Calculated properties

Task: estimate the revPBE+D3(BJ) result for Al2GaAs3 (P3m1, No. 156).
Answer: atomic volume 22 A^3/atom

Task: estimate the MACE-MPA-0 (machine-learned potential) result for rock-salt caesium fluoride.
Answer: atomic volume 28 A^3/atom
As measured, it has a volume of 27.11 Å³/atom (diffraction).